zirconium titanate (I-4m2), scandium substituting for titanium, (001)-oriented, in-plane biaxial strain of -1%, 1 of 5 sites doped; r2SCAN meta-GGA; calculated widest gap in the density of states around E_F 2.979 eV; calculated electronic gap between occupied and empty levels 0.139 eV; vs measured: undoped ZrTiO4 (alloy, Pbcn): band gap 3.65 eV (diffuse reflectance at room temperature)